{"compound": "ordered In0.5Al0.5Sb", "space_group": "R3m, No. 160", "method": "HSE06", "computed electronic band gap [eV]": 0.9}
{"compound": "AlBN2", "space_group": "P3m1", "method": "AM05", "computed electronic band gap [eV]": 4.1}
{"compound": "BaZrGa2Pb2", "space_group": "Amm2, No. 38", "system": "on the lattice of CaZrGa2Pb2", "method": "PBEsol", "computed electronic band gap [eV]": 0.0}
{"compound": "RhCuAl4", "space_group": "I422", "system": "+1% uniaxial strain along [110]", "method": "rSCAN", "computed electronic band gap [eV]": 0.0}
{"compound": "CaTi2GeO6", "space_group": "Fm-3m, No. 225", "system": "at 3 GPa", "method": "PBEsol", "computed electronic band gap [eV]": 2.0}
{"compound": "vacancy-ordered double perovskite cesium hexabromostannate", "system": "on the lattice of Cs2SnCl6", "method": "HSE06@PBE", "computed electronic band gap [eV]": 2.2}
{"compound": "MgCdZnO3", "space_group": "P3m1, No. 156", "system": "+4.5% uniaxial strain along [0001], other dimensions held", "method": "HSE06@PBE", "computed electronic band gap [eV]": 1.8}
{"compound": "K3NaSe2O8", "space_group": "P-3m1, No. 164", "system": "on the lattice of K3NaS2O8", "method": "r²SCAN", "computed electronic band gap [eV]": 4.9}
{"compound": "ordered CdTe0.5Se0.5", "space_group": "P-4m2, No. 115", "method": "r²SCAN", "computed electronic band gap [eV]": 0.9}
{"compound": "HgZn2SeTe2", "space_group": "P3m1, No. 156", "system": "at 2 GPa", "method": "B3LYP", "computed electronic band gap [eV]": 0.9}
{"compound": "ordered GaP0.5As0.5", "space_group": "P3m1, No. 156", "method": "HSE06", "computed electronic band gap [eV]": 1.3, "measured": "GaP0.5As0.5 (alloy, F-43m): band gap 2.05 eV"}
{"compound": "ordered SnS0.75Se0.25", "system": "two-dimensional structure, +2.25% biaxial strain in its plane", "method": "PBE", "computed electronic band gap [eV]": 1.1}
{"compound": "Y2Se2HI", "space_group": "Pmm2, No. 25", "system": "-1.5% biaxial strain in the (010) plane", "method": "PBE", "computed electronic band gap [eV]": 0.2}
{"compound": "Ba3Al2Pb2", "space_group": "Immm, No. 71", "system": "on the lattice of Ba3Al2Sn2", "method": "rVV10", "computed electronic band gap [eV]": 0.0}
{"compound": "Ga3P2As", "space_group": "P3m1, No. 156", "method": "LDA", "computed electronic band gap [eV]": 1.2}
{"compound": "VHfTa2Ge2", "space_group": "Amm2, No. 38", "system": "at 6 GPa", "method": "LAK", "computed electronic band gap [eV]": 0.0}
{"compound": "Mg6CdZnO8", "space_group": "P4/mmm, No. 123", "system": "+2% uniaxial strain along [001], other dimensions held", "method": "PBE", "computed electronic band gap [eV]": 1.2}
{"compound": "GeSi2N4", "space_group": "P2_1/m, No. 11", "system": "+1.6% biaxial strain in the (001) plane, other dimensions held", "method": "mBJ", "computed electronic band gap [eV]": 4.4}
{"compound": "silver niobate (AgNbO3)", "space_group": "Cmcm, No. 63", "system": "+1% uniaxial strain along [001]", "method": "HSE06@PBE", "computed electronic band gap [eV]": 2.9, "measured": "unstrained AgNbO3 (phase not stated): band gap 2.86 eV"}
{"compound": "Ta3VO10", "space_group": "Pm, No. 6", "system": "+0.8% biaxial strain in the (001) plane", "method": "PBEsol", "remark": "doubtful: the cells may differ in a second way, such as a distortion that only some of them made, so their differences needn't come from the stated change", "computed electronic band gap [eV]": 1.4}
{"compound": "MgZnNBr", "space_group": "R3m", "system": "at 0.5 GPa", "method": "r2SCAN+rVV10", "computed electronic band gap [eV]": 1.7}
{"compound": "indium fluoride (InF3)", "space_group": "R-3c, No. 167", "method": "HSE06@PBE", "computed electronic band gap [eV]": 6.3, "measured": "band gap 8.2 eV"}
{"compound": "SrCaHf2O6", "space_group": "Fm-3m", "method": "PBE", "computed electronic band gap [eV]": 3.8}
{"compound": "ZnInGaTe4", "space_group": "C2, No. 5", "system": "+1.5% biaxial strain in the (001) plane", "method": "PBEsol", "computed electronic band gap [eV]": 0.8}
{"compound": "bismuth telluride (Bi2Te3)", "space_group": "R-3m, No. 166", "method": "PBEsol+D3", "remark": "doubtful: the gap is so narrow that the bands may be crossed or inverted", "computed electronic band gap [eV]": 0.1, "measured": "band gap 0.14 eV (rhombohedral, ceramic, 300 K, FTIR optical absorption)"}
{"compound": "Al8NAs4Sb3", "space_group": "P3m1, No. 156", "system": "at 1 GPa", "method": "PBEsol", "computed electronic band gap [eV]": 0.0}
{"compound": "cubic perovskite cesium lead bromide", "system": "+5.4% shear strain between [110] and [001]", "method": "HSE06@PBE", "computed electronic band gap [eV]": 1.9}
{"compound": "Sn2Si5Ge7", "space_group": "Imm2, No. 44", "system": "Imm2 order with 29% unlike pairs", "method": "B3LYP", "remark": "doubtful: the step to a band edge, which was taken from another method's bands, may not hold here", "computed electronic band gap [eV]": 1.1}
{"compound": "ordered W0.75Mo0.25S2", "space_group": "Pmm2, No. 25", "system": "-0.8% biaxial strain in the (010) plane", "method": "HSE06@PBE", "computed electronic band gap [eV]": 1.3, "measured": "W0.75Mo0.25S2 (alloy, P63/mmc): band gap 2.27 eV (1 layer, 300 K, scanning tunnelling spectroscopy)"}
{"compound": "Li5PS4Cl2", "space_group": "Amm2", "method": "PBE", "computed electronic band gap [eV]": 2.6}
{"compound": "Ba2TiSnO6", "space_group": "Pmm2", "method": "HSE06", "computed electronic band gap [eV]": 3.6}
{"compound": "ordered In0.75Ga0.25P", "space_group": "Cm, No. 8", "system": "-0.5% uniaxial strain along [001]", "method": "HSE06@PBE", "computed electronic band gap [eV]": 1.3, "measured": "In0.75Ga0.25P (P63mc): band gap 1.6 eV (nanostructure, 10 K, photoluminescence assigned to band-to-band emission)"}